First-principles data

With GFN1-xTB (tight binding), we obtain for GeSi₃ (P1) a calculated largest gap near E_F of 0.486 eV and a calculated energy gap between occupied and unoccupied states of 0.486 eV.
Calculations on the neutral iodine self-interstitial (Iᵢ) in Sb₂BiBrI₂ (P2₁) (36-atom cell) with PBE+D3(BJ) yield a calculated largest gap near E_F of 0.405 eV and a calculated energy gap between occupied and unoccupied states of 0.000 eV.
Calculations on a neutral gallium-site vacancy (V_{Ga}) in Cu₂GaAlO₄ (P-3m1) (32-atom cell) with HSE06+D3(BJ) yield a calculated largest gap near E_F of 1.492 eV, a calculated energy gap between occupied and unoccupied states of 0.000 eV, a net spin magnetisation per cell of 3 Bohr magnetons and a largest atomic spin magnetic moment of 0.257 Bohr magnetons. Experiment gives undoped CuAl0.5Ga0.5O2 (alloy, R-3m) a band gap of 2.84 eV (optical absorption).
Calculations on a phosphorus-on-tellurium substitution (P_{Te}) (site 1 of 2) in Mo₂SSeTe₂ (P3m1) (1 in 8) with PBE+D3(BJ) (remark: doubtful) yield a calculated largest gap near E_F of 0.284 eV.
With DFT-PBEsol, we obtain for a neutral antimony-site vacancy (V_{Sb}) in InAlPSb (P3m1) (36-atom cell) a calculated largest gap near E_F of 0.230 eV and a calculated energy gap between occupied and unoccupied states of 0.000 eV.
Calculations on AlNbO4 (Pnc2) with DFT-HSE06 yield a calculated largest gap near E_F of 4.665 eV and a calculated energy gap between occupied and unoccupied states of 4.665 eV.
With DFT-r2SCAN, we obtain for the neutral yttrium self-interstitial (Yᵢ) in half-Heusler yttrium platinum antimonide (48-atom cell) (remark: doubtful: the moment doesn't fit the electron count, so bands are partly filled on this k-mesh) a calculated largest gap near E_F of 0.413 eV and a calculated energy gap between occupied and unoccupied states of 0.000 eV. In experiments on undoped YPtSb (F-43m), the band gap is 0.16 eV (high-temperature resistivity).
Calculations on Ag substituting for Cd in MgCdZn2O4 (Amm2) (25% Ag) with vdW-DF2 yield a calculated largest gap near E_F of 0.460 eV and a calculated energy gap between occupied and unoccupied states of 0.038 eV.